First-principles data

formula & space group & experiment & theory & result \\
\hline
Mg2SSe & P-4m2 & - & PBEsol & density 2.730 g/cm³; average nearest-neighbor distance ⟨dNN⟩ 2.486 angstrom; cell parameter a 4.098 angstrom; unit cell dimension c 5.782 angstrom; ⟨dNN⟩ (Mg site, 4-fold coordination) 2.508 angstrom \\
ZrSe2 & P-3m1 & density 5.47 g/cm³, a = 3.76, c = 6.15 Å (C6, Zr-rich Zr1+xSe2, x 0.05 to 0.08) & PBE+D3(BJ) & density 5.673 g/cm³; average nearest-neighbor distance ⟨dNN⟩ 2.686 angstrom; cell parameter a 3.737 angstrom; unit cell dimension c 6.031 angstrom; ⟨dNN⟩ (Zr site, 6-fold coordination) 2.686 angstrom \\
β-GaN & - & density 6.095 g/cm³ (zincblende), a = 4.52 Å (3C, 298 K) & PBEsol & density 6.117 g/cm³; average nearest-neighbor distance ⟨dNN⟩ 1.947 angstrom; cell parameter a 4.497 angstrom; smallest separation between any gallium atom and another atom 1.947 angstrom \\
Hf2Ti3NbN6 & Cm & - & PBEsol & density 9.135 g/cm³; average nearest-neighbor distance ⟨dNN⟩ 2.127 angstrom; cell parameter a 13.44 angstrom; b-axis lattice constant 3.068 angstrom; unit cell dimension c 6.144 angstrom; lattice angle β of the conventional cell 103.5 degrees \\
Zr4Nb2CN5 & P-3m1 & - & r²SCAN & density 7.479 g/cm³; average nearest-neighbor distance ⟨dNN⟩ 2.242 angstrom; cell parameter a 3.129 angstrom; unit cell dimension c 16.57 angstrom; ⟨dNN⟩ (Zr site, 6-fold coordination) 2.297 angstrom \\
Cr6IrPd & P-6m2 & - & PBE & density 10.05 g/cm³; average nearest-neighbor distance ⟨dNN⟩ 2.504 angstrom; cell parameter a 5.312 angstrom; unit cell dimension c 4.129 angstrom; ⟨dNN⟩ (Cr site, 12-fold coordination) 2.604 angstrom \\
Mg2CuO3 & Immm & - & PBEsol & density 4.447 g/cm³; average nearest-neighbor distance ⟨dNN⟩ 1.907 angstrom; cell parameter a 2.911 angstrom; b-axis lattice constant 3.655 angstrom; unit cell dimension c 11.24 angstrom; ⟨dNN⟩ (Mg site, 7-fold coordination) 2.269 angstrom \\
In2NP & R3m & - & PBEsol & density 5.658 g/cm³; average nearest-neighbor distance ⟨dNN⟩ 2.267 angstrom; cell parameter a 3.819 angstrom; unit cell dimension c 19.14 angstrom; ⟨dNN⟩ (P site, 4-fold coordination) 2.479 angstrom \\
RuCu & Pm-3m & - & LDA & density 11.28 g/cm³; average nearest-neighbor distance ⟨dNN⟩ 2.506 angstrom; cell parameter a 2.894 angstrom; ⟨dNN⟩ (Cu site, 8-fold coordination) 2.506 angstrom \\
Se & Pbam & Se (hexagonal chains, P3121): density 4.81 g/cm³ (298 K) & PBE+D3(BJ) & density 5.946 g/cm³; average nearest-neighbor distance ⟨dNN⟩ 2.614 angstrom; cell parameter a 3.987 angstrom; b-axis lattice constant 7.965 angstrom; unit cell dimension c 2.778 angstrom; smallest separation between any selenium atom and another atom 2.614 angstrom \\
LaSc2BO6 & R32 & - & PBE & density 4.546 g/cm³; average nearest-neighbor distance ⟨dNN⟩ 1.804 angstrom; cell parameter a 5.284 angstrom; unit cell dimension c 15.21 angstrom; ⟨dNN⟩ (Sc site, 6-fold coordination) 2.174 angstrom \\
SrMgBr4 & R-3m & - & PBE & density 3.889 g/cm³; average nearest-neighbor distance ⟨dNN⟩ 2.850 angstrom; cell parameter a 5.349 angstrom; unit cell dimension c 22.31 angstrom; average distance from the Br site to its first coordination shell 3.158 angstrom \\
Pb4SSe3 & Pmmm & - & r²SCAN & density 7.918 g/cm³; average nearest-neighbor distance ⟨dNN⟩ 3.045 angstrom; cell parameter a 4.331 angstrom; b-axis lattice constant 6.133 angstrom; unit cell dimension c 8.667 angstrom; ⟨dNN⟩ (Pb site, 6-fold coordination) 3.065 angstrom \\
NiFe & R-3m & NiFe (tetrataenite, P4/mmm): density 8.275 g/cm³ (calculated from cell) & PBEsol & density 9.195 g/cm³; average nearest-neighbor distance ⟨dNN⟩ 2.430 angstrom; cell parameter a 2.439 angstrom; unit cell dimension c 24.09 angstrom; ⟨dNN⟩ (Ni site, 12-fold coordination) 2.452 angstrom \\
δ-Ni2Al3 & - & density 4.76 g/cm³ (hexagonal), a = 4.036, c = 4.9 Å (Ni2Al3 type) & r²SCAN & density 4.882 g/cm³; average nearest-neighbor distance ⟨dNN⟩ 2.421 angstrom; cell parameter a 3.999 angstrom; unit cell dimension c 4.872 angstrom; ⟨dNN⟩ (Ni site, 11-fold coordination) 2.528 angstrom \\
Ba2TiZrO6 & P4/mmm & - & PBEsol & density 6.168 g/cm³; average nearest-neighbor distance ⟨dNN⟩ 2.175 angstrom; cell parameter a 4.106 angstrom; unit cell dimension c 8.141 angstrom; ⟨dNN⟩ (Zr site, 6-fold coordination) 2.079 angstrom \\
HfTi2WO8 & Imm2 & - & r²SCAN & density 7.227 g/cm³; average nearest-neighbor distance ⟨dNN⟩ 1.980 angstrom; cell parameter a 6.589 angstrom; b-axis lattice constant 6.676 angstrom; unit cell dimension c 6.122 angstrom; ⟨dNN⟩ (W site, 6-fold coordination) 2.003 angstrom \\
Ba2TiNbO6 & P4/mmm & - & PBEsol & density 6.457 g/cm³; average nearest-neighbor distance ⟨dNN⟩ 2.174 angstrom; cell parameter a 4.038 angstrom; unit cell dimension c 8.065 angstrom; ⟨dNN⟩ (Nb site, 6-fold coordination) 2.018 angstrom \\
Zr3Cu4Si2 & P-62m & a = 6.372, c = 3.98 Å (diffraction) & PBEsol & density 7.129 g/cm³; average nearest-neighbor distance ⟨dNN⟩ 2.490 angstrom; cell parameter a 6.300 angstrom; unit cell dimension c 3.957 angstrom; ⟨dNN⟩ (Si site, 9-fold coordination) 2.638 angstrom \\
ZrTiSe4 & Cmmm & - & PBEsol & density 5.270 g/cm³; average nearest-neighbor distance ⟨dNN⟩ 2.545 angstrom; cell parameter a 8.871 angstrom; b-axis lattice constant 8.947 angstrom; unit cell dimension c 3.612 angstrom; ⟨dNN⟩ (Se site, 3-fold coordination) 2.585 angstrom \\
K2Ca2AsSb & P4mm & - & PBE & density 2.676 g/cm³; average nearest-neighbor distance ⟨dNN⟩ 3.174 angstrom; cell parameter a 5.230 angstrom; unit cell dimension c 8.055 angstrom; average distance from the K site to its first coordination shell 3.773 angstrom \\
ZrHfO4 & P2_1/c & - & PBEsol & density 7.333 g/cm³; average nearest-neighbor distance ⟨dNN⟩ 2.085 angstrom; cell parameter a 5.817 angstrom; b-axis lattice constant 4.841 angstrom; unit cell dimension c 5.816 angstrom; lattice angle β of the conventional cell 112.6 degrees \\
PtHgPb & Imma & - & LDA & density 15.66 g/cm³; average nearest-neighbor distance ⟨dNN⟩ 2.799 angstrom; cell parameter a 5.585 angstrom; b-axis lattice constant 6.458 angstrom; unit cell dimension c 7.088 angstrom; ⟨dNN⟩ (Hg site, 12-fold coordination) 3.108 angstrom \\
zinc-blende InN & - & density 6.97 g/cm³ (cubic, X-ray), a = 4.98 Å (3C, 298 K) & PBEsol & density 6.890 g/cm³; average nearest-neighbor distance ⟨dNN⟩ 2.160 angstrom; cell parameter a 4.989 angstrom; smallest separation between any indium atom and another atom 2.160 angstrom \\